Computed values

formula; space group; system; theory; result; experiment
A15 Mo3Ir; -; -; r2SCAN meta-GGA; V/N 15.3 Å3/atom; -
TaCoB2; Pnma, No. 62; (410) face, no spin; r2SCAN meta-GGA; surface formation energy 3.27 J/m²; -
NbTe4; P4/mcc; -; r²SCAN+rVV10; magnetic moment per atom 0.00 Bohr magnetons per atom; -
ThNiPb; F-43m, No. 216; -; r2SCAN meta-GGA; "elastic shear modulus 51 GPa; E 131 GPa"; -
Mn6GeSi; P4/mmm, No. 123; -; r2SCAN meta-GGA; magnetic moment per atom 0.28 Bohr magnetons per atom; -
LuAuGe; P63mc; -; r2SCAN meta-GGA; V/N 19.9 Å3/atom; volume = 19.68 Å³/atom (diffraction)
Pd3PtCu6; P21/m, No. 11; -; r2SCAN meta-GGA; V/N 12.9 Å3/atom; -
C2H6SeSCl2; Cm; -; r²SCAN+rVV10; formation energy from the elements -0.26 eV atom⁻¹; -